{"compound": "NaLaFeTaO6", "space_group": "F-43m", "system": "at 9 GPa", "method": "GGA-PBEsol", "remark": "doubtful", "magnetization M [μ_B/atom]": 0.1}
{"compound": "monoclinic Li3Co2TaO6", "space_group": "C2/m", "method": "mBJ", "magnetization M [μ_B/atom]": 0.5}
{"compound": "trigonal Co2Ni2CuPd", "space_group": "P3m1", "system": "uniaxial strain ∥ [0001]: +2%, transverse dimensions constant", "method": "GGA-PBE", "magnetization M [μ_B/atom]": 0.8}
{"compound": "cubic double perovskite Ba2CdOsO6", "system": "at 3 GPa", "method": "HSEsol", "magnetization M [μ_B/atom]": 0.2}
{"compound": "hexagonal Co4InTl", "space_group": "P-6m2", "system": "at 4 GPa", "method": "LDA", "magnetization M [μ_B/atom]": 0.6}
{"compound": "rhombohedral CdMnSeTe", "space_group": "R3m", "method": "LDA", "remark": "not the ground state", "magnetization M [μ_B/atom]": 1.2}
{"compound": "cubic sodium manganese trifluoride", "space_group": "Pm-3m", "method": "PBEsol0", "remark": "not the ground state", "magnetization M [μ_B/atom]": 1.0}
{"compound": "tetragonal NiMn", "space_group": "P4/mmm", "system": "uniaxial strain ∥ [001]: +1.5%, transverse dimensions constant", "method": "GGA-PBEsol", "magnetization M [μ_B/atom]": 0.0}
{"compound": "hcp cobalt", "method": "GGA-PBEsol", "magnetization M [μ_B/atom]": 1.6, "observed": "saturation moment per atom = 1.716 μB"}
{"compound": "orthorhombic SrCr3O7", "space_group": "Pmmn", "method": "PBE+U", "magnetization M [μ_B/atom]": 0.5}
{"compound": "rhombohedral chromium(III) bromide", "space_group": "R-3", "method": "optB86b-vdW", "magnetization M [μ_B/atom]": 0.8, "observed": "saturation moment per atom = 0.75 μB (BiI3 type, saturation magnetization, easy axis c)"}
{"compound": "orthorhombic SrCr2Ga2", "space_group": "F222", "method": "GGA-PBE", "magnetization M [μ_B/atom]": 0.0}
{"compound": "monoclinic manganese silicon nitride", "space_group": "Cm", "system": "uniaxial strain ∥ [001]: -4.5%", "method": "GGA-PBEsol", "magnetization M [μ_B/atom]": 0.0}
{"compound": "Sr2CoF6", "space_group": "Cmce", "method": "PBE+U", "magnetization M [μ_B/atom]": 0.3}
{"compound": "K2Ni3Se4O12", "space_group": "C2/m", "method": "r²SCAN", "magnetization M [μ_B/atom]": 0.1}
{"compound": "hexagonal Mn3Fe3Sn2", "space_group": "P-6m2", "system": "+1.5% isotropic strain within the (0001) plane", "method": "AM05", "magnetization M [μ_B/atom]": 1.5}
{"compound": "tetragonal VMoN2", "space_group": "P4/mmm", "system": "lattice fixed to that of TiMoN2", "method": "GGA-PBEsol", "magnetization M [μ_B/atom]": 0.1}
{"compound": "Sr2GeMnO6", "space_group": "P-3m1", "system": "at 6 GPa", "method": "r²SCAN", "remark": "not the ground state", "magnetization M [μ_B/atom]": 0.3}
{"compound": "LiCoPO4", "space_group": "I-4", "method": "GGA-PBEsol", "magnetization M [μ_B/atom]": 0.4, "observed": "LiCoPO4 (olivine, orthorhombic, Pnma): saturation moment per atom = 0.5143 μB (along b, pulsed-field magnetization)"}
{"compound": "MnFePd6", "space_group": "Fm-3m", "system": "+3% biaxial strain in the (001) plane, other dimensions held", "method": "r²SCAN", "magnetization M [μ_B/atom]": 1.2}
{"compound": "Gd2LaNi4P4", "space_group": "Immm", "method": "PBE+U", "magnetization M [μ_B/atom]": 1.3}
{"compound": "Ge2WCrTe6", "system": "sheet", "method": "PW91", "magnetization M [μ_B/atom]": 0.3}
{"compound": "orthorhombic La2NiO4", "space_group": "Fmmm", "system": "[110], [001] shear strain component = +3%", "method": "r²SCAN", "magnetization M [μ_B/atom]": 0.0}
{"compound": "trigonal BeMn2S2Se", "space_group": "P3m1", "method": "GGA-PBE", "remark": "not the ground state", "magnetization M [μ_B/atom]": 1.6}
{"compound": "hexagonal VMoS4", "space_group": "P-6m2", "method": "PBE+D3(BJ)", "magnetization M [μ_B/atom]": 0.1}
{"compound": "CaCr4S8", "space_group": "R-3m", "system": "spins ferromagnetic", "method": "GGA-PBE", "magnetization M [μ_B/atom]": 0.8}
{"compound": "orthorhombic Hf2TiSe6", "space_group": "Immm", "method": "GGA-PBEsol", "magnetization M [μ_B/atom]": 0.1}
{"compound": "monoclinic Fe3Pt6Ni2Ag", "space_group": "C2/m", "system": "+2.4% isotropic strain within the (010) plane", "method": "GGA-PBE", "magnetization M [μ_B/atom]": 1.1}
{"compound": "rhombohedral Mn3ZnO4", "space_group": "R-3m", "method": "SCAN", "magnetization M [μ_B/atom]": 1.9}
{"compound": "monoclinic LuFe2O4", "space_group": "C2/m", "system": "+2% isotropic strain within the (001) plane", "method": "GGA-PBE", "magnetization M [μ_B/atom]": 0.0, "observed": "unstrained LuFe2O4 (R-3m): net moment = 0.414 μB/atom (a saturated moment, from the magnetisation)"}
{"compound": "cubic Fe3NiC", "space_group": "Pm-3m", "method": "r²SCAN", "magnetization M [μ_B/atom]": 1.7}
{"compound": "orthorhombic MnCoNi2", "space_group": "Pmmm", "system": "uniaxial strain ∥ [001]: -0.5%", "method": "r²SCAN", "magnetization M [μ_B/atom]": 0.0}